Calculated properties

Calculations on kesterite MgCu$_2$SnS$_4$ with PBEsol yield an average volume per atom of 20 Å³/atom.
With PBE+U, we obtain for Li$_4$SbNi$_3$O$_8$ [R$\bar{3}$m, #166] an average volume per atom of 9 Å³/atom.
Calculations on Hf4Si3Ge [P2/m] with PBE yield an average volume per atom of 18 Å³/atom.
Calculations on Ru$_2$Ni$_5$Ge$_2$Si$_2$ [P3m1, #156] with PBEsol yield an average volume per atom of 13 Å³/atom.
With PBEsol, we obtain for ScInN2 [C2/m] (-1.5% biaxial strain in the (001) plane) an average volume per atom of 12 Å³/atom.
With PET-OMat-S (machine-learned potential), we obtain for molybdenum nitride (MoN) [P6$_3$/mmc, #194] (+1.5% equibiaxial strain in (0001)) an average volume per atom of 10 Å³/atom. As measured, unstrained MoN (P63mc) has a volume of 10.01 Å³/atom (diffraction).
With PBEsol, we obtain for rhombohedral CuScO$_2$ an average volume per atom of 13 Å³/atom. When it is measured, the volume is 12.75 Å³/atom (diffraction).
Calculations on iridium nickel silicide (IrNiSi) [P6$_3$/mmc, #194] with PET-OMat-S (machine-learned potential) yield an average volume per atom of 12 Å³/atom.
With RPBE, we obtain for GaB$_2$Sb$_3$ [P3m1, #156] an average volume per atom of 23 Å³/atom.
With PBEsol, we obtain for Al$_8$P$_4$Sb$_3$As [R3m, #160] (-3% equibiaxial strain in (0001)) an average volume per atom of 23 Å³/atom.
With LDA, we obtain for TiGe [F-43m] an average volume per atom of 23 Å³/atom.
With MACE-MPA-0 (machine-learned potential), we obtain for W2MoO9 [Cmmm] (-0.8% biaxial strain in the (100) plane) an average volume per atom of 15 Å³/atom.
With PET-MAD-S 1.6 (machine-learned potential), we obtain for Li2Mg2CS [P4mm] an average volume per atom of 16 Å³/atom.
With PET-MAD-S 1.6 (machine-learned potential), we obtain for ZnGeN$_2$ [R3m, #160] an average volume per atom of 12 Å³/atom. Experimentally, ZnGeN2 (Pna21) has a volume of 11.40 Å³/atom (diffraction).
Calculations on Pb6SeS5 [C2/m] (+1.5% biaxial strain in the (010) plane) with PBE yield an average volume per atom of 28 Å³/atom.
Calculations on magnesium tin sulfide (MgSnS$_3$) [R3m, #160] with vdW-DF-C09 yield an average volume per atom of 21 Å³/atom.